Simulation summary

When the (100) surface of CaPdIn5 [P4/mmm] is calculated with DFT (r2SCAN), the surface energy is 0.71 J/m². When Ba₈LaZr₆TaO₂₄ [Pm3̄m, #221] is calculated with r2SCAN0, the density is 6.46 g/cm³. We ran hybrid DFT (HSE06) on calcium metagermanate garnet and found that its volume is 12.2 Å³ per atom. In the lab, CaGeO3 (Pnma) shows a volume of 10.32 Å³/atom (diffraction). When the (010) surface of ZrFeIr [Imma] is calculated with DFT (r2SCAN), the surface energy is 2.53 J/m². We ran an optimally tuned hybrid (PBE-based) on SrZn₂O₃ [Immm, #71] and found that its tuned share of exact exchange at short range is 26.3 % and its spread of the Wannier function that it's tuned on is 1.15 Å². We ran r2SCAN+rVV10 on Mn₂TaSe₆(201̄) [C2/m, #12] and found that its surface energy is 0.18 J/m². When BaCaGe [Pnma, #62] is calculated with r2SCAN+rVV10, the density is 4.22 g/cm³, the energy above competing phases is -36 meV/atom and the cohesive energy is 3.57 eV/atom. We ran hybrid DFT (HSE06) on CsPrZnTe₃ [Cmcm, #63] (remark: 4f levels left out) and found that its calculated least direct gap is 2.07 eV and its calculated band gap with spin-orbit coupling is 1.79 eV. Experiment gives it a band gap of 2.12 eV (orthorhombic, approximate). We ran the study of a defect (r2SCAN, against HSE06's band edges) on interstitial Cl in YTa7O19 [P-6c2] and found that its defect's formation energy in mid-gap, under the growth that favours it is 2.04 eV and its mid-gap cost of interstitial Cl from its element is 0.84 eV. When MnCo₂Ga₈ [P4/mmm, #123] is calculated with DFT (r2SCAN) (remark: with most of the surface rearranged), the mean surface energy of the equilibrium shape is 0.77 J/m² and the elongation of the equilibrium shape is 1. We ran DFT (r2SCAN) on Al2SeS2 [I41md] and found that its net moment is 0.00 μB per atom. We ran DFT (r2SCAN) on arsenic dioxide (AsO₂) [Pnma, #62] and found that its electronic permittivity by r2SCAN is 3.48. When Fe₃Rh₃Sn₂ [Pmmm, #47] is calculated with DFT (r2SCAN), the energy of formation is -0.19 eV per atom. We ran DFT (r2SCAN) on Fe4Co [I4/m] and found that its largest atomic moment is 2.82 μB, its magnetisation is 2.51 T, its size of the spin polarisation at Fermi level is 47 % and its lead of parallel spins over the best other order is 227 meV per magnetic atom. When a neutral O-site vacancy (V_O) in CrTiTaO₆ [P4₂nm, #102] (O-rich) is calculated with r2SCAN+U, the defect formation energy is 5.52 eV. When Ga₂V₃O₈(0001) [P6₃mc, #186] is calculated with DFT (r2SCAN) (remark: may be polar), the surface energy is 1.15 J/m².